In the lab, SnSeS (alloy, P-3m1) shows a band gap of 1.59 eV (nanostructure, diffuse reflectance). SnSeS (P1, triclinic) ((001) plane strained biaxially by +0.5%) was studied in PBE+D3(BJ), where its calculated band-gap energy equals 0.66 eV. Experiment gives unstrained CaTiO3 (Pnma) a band gap of 3.2 eV (powder, 295 K, UV-vis absorption). Within GW (G₀W₀@PBE), cubic CaTiO3 ((001) plane strained biaxially by +1%) is found to have a calculated band-gap energy of 3.24 eV. As measured, BN (cubic (zincblende), F-43m) at ambient pressure has a band gap of 6.0 eV (indirect). Within revPBE, zinc-blende BN (at a pressure of 1.5 GPa) is found to have a calculated band-gap energy of 4.53 eV. BiSbO4 (Cmmm, orthorhombic) ([001] axis strained by +2.4%, remaining dimensions unchanged) was studied in RPBE+D3, where its calculated band-gap energy equals 0.70 eV.